First-principles data

Formula; Symmetry; System; Theory; Remark; Result; experiment
LaFI₂; P6₃/mmc; -; rVV10; -; "directionally averaged hole effective mass (harmonic mean) 0.758 m_0; modulus of rigidity (Hill average) 14.34 GPa; Hill Young's modulus E_H 36.97 GPa; elastic stiffness coefficient c11 75.25 GPa; elastic stiffness coefficient c12 33.27 GPa"; -
α-vanadia; -; ε_biax = +1% in the (001) plane; r2SCAN meta-GGA; -; "lowest zone-center optical phonon frequency (negative if imaginary) 66.08 cm-1; mean high-frequency relative permittivity 5.153; directionally averaged long-wavelength refractive index 2.270"; unstrained V2O5 (Pmmn): electronic permittivity = 4, refractive index = 2.42
La₃CuAl₃Si₂; P6̄2m; -; r2SCAN meta-GGA; -; calculated energy gap 0.0 eV; -
LiSbAs2; I-42d; -; MACE-MPA-0 (machine-learned potential); -; "modulus of rigidity (Hill average) 6.02 GPa; Hill Young's modulus E_H 17.12 GPa; elastic stiffness coefficient c11 39.91 GPa; elastic stiffness coefficient c12 33.83 GPa; elastic stiffness coefficient c13 33.10 GPa; elastic stiffness coefficient c33 55.90 GPa"; -
BaCaCdSb₂; Cmc2₁; -; DFT-LDA; -; calculated minimum direct band gap 0.498 eV; -
Ge2ClF5; I4mm; -; HSE06 hybrid DFT; -; "calculated minimum direct band gap 5.159 eV; directionally averaged hole effective mass (harmonic mean) 1.050 m_0"; -
AgNaSn₂Cl₆; R3; -; PBEsol+D3(BJ); doubtful: it includes the strain energy of another functional's geometry; E_f -1.1 eV atom⁻¹; -
InAl₃As₃Sb; P3m1; -; r2SCAN meta-GGA; without LO-TO splitting; highest optical phonon frequency at Γ 375 cm-1; -
CsAgHfF₆; P312; -; HSE06 hybrid DFT; -; calculated minimum direct band gap 5.460 eV; -
AgGeSeS2; C2/m; -1.5% biaxial strain in the (001) plane; r²SCAN+D3(BJ); -; volume per atom 23 Å³/atom; -
V₂TaMoSi₄; Pmm2; -; HSE06 hybrid DFT; -; calculated energy gap 0.0 eV; -
Na₂BiInTe₄; P2/m; -; HSE06 hybrid DFT; -; E_f -0.6 eV atom⁻¹; -
KNa₂BiBr₆; R3; ε_biax = +0.8% in the (0001) plane; r2SCAN meta-GGA; -; "strain energy per atom 0.329 meV per atom; avg. in-plane stress (+ = tension) 0.193 GPa"; -
CsRbPdCuCl₆; I4̄m2; -; DFT (PBEsol); -; E_f -1.2 eV atom⁻¹; -
NiAlP; F4̄3m; -; DFT (PBEsol); -; E_f -0.6 eV atom⁻¹; -
Ge₃Si₂; R3̄m; -; DFT (PBEsol); -; lowest zone-center optical phonon frequency (negative if imaginary) 50.92 cm-1; -
ScRuNiSn; F4̄3m; -; DFT (PBEsol); -; E_f -0.5 eV atom⁻¹; -
A15 V3Pt; Pm-3n; +0.8% biaxial strain in the (001) plane; r2SCAN meta-GGA; -; lowest zone-center optical phonon frequency (negative if imaginary) 91.12 cm-1; -
Hf₃V₃C₂N₄; P3m1; in the unit cell of Ti₃V₃C₂N₄; N12; -; density of states within about 0.4 eV of the Fermi energy 0.412 states/eV per atom; -
In₂PdNi; P4/mmm; [001]–[100] shear strain: +4.5%; r2SCAN meta-GGA; -; calculated energy gap 0.0 eV; -
Mg2Al2S2Se3; P-3m1; -; rVV10; -; electron band mass 0.18 m_0; -
Ag₂InAlS₂Se₂; P1; -; HISS; -; calculated energy gap 2.5 eV; -
BaLaTe₂; C2/m; -; HSE06 hybrid DFT; -; density of states within about 0.4 eV of the Fermi energy 0.415 states/eV per atom; -
L12 PdCu₃; Pm3̄m; at 1.5 GPa; r2SCAN meta-GGA; -; volume per atom 12 Å³/atom; PdCu3 (Pm-3m) at ambient pressure: volume = 12.56 Å³/atom (diffraction)
manganese dioxide; Pnnm; -; HSE12s; -; highest spin moment of any atom 2.765 μ_B; MnO2 (P42/mnm): ordered moment = 2.34 μB (for Mn)
GeO2; I-4m2; -; HSE06 hybrid DFT; -; E_f -1.7 eV atom⁻¹; GeO2 (phase not stated): formation enthalpy = -538 kJ/mol (298 K)
Co₆ZnGaSi₄; P6/mmm; -; r2SCAN meta-GGA; doubtful; volume per atom 13 Å³/atom; -
zinc germanium arsenide; R3m; in the unit cell of ZnSnAs₂; DFT (PBEsol); -; "density of states within about 0.2 eV of the Fermi energy 0.194 states/eV per atom; average electron speed at the Fermi level 4.319 10⁵ m/s; free-carrier plasma energy in the c direction 1.829 eV; directionally averaged resistivity–mean free path product 53.50 10⁻¹⁶ Ω m²; ρλ perpendicular to the c-axis 47.97 10⁻¹⁶ Ω m²; ρλ along the c-axis 69.55 10⁻¹⁶ Ω m²"; -
Ba₄Pd₄TeSe₃; Imm2; -; HSE06 hybrid DFT; -; "directionally averaged hole effective mass (harmonic mean) 0.153 m_0; mixing energy relative to BaPdTe and BaPdSe in the P63/mmc structure 7.524 meV per atom"; -
Mg₃Zn₅S₅Se₃; P3m1; -; PET-OMat-S+D3(BJ) (machine-learned potential); -; lowest zone-center optical phonon frequency (negative if imaginary) 27.55 cm-1; -
SrTeO4; R-3m; -; DFT (PBEsol); doubtful; directionally averaged hole effective mass (harmonic mean) 2.428 m_0; -
Sn₃Ge₅; Cm; ε_biax = +1% in the (001) plane; DFT (PBEsol); -; "density of states within about 0.2 eV of the Fermi energy 0.077 states/eV per atom; strain energy per atom 1.742 meV per atom; avg. in-plane stress (+ = tension) 1.008 GPa"; -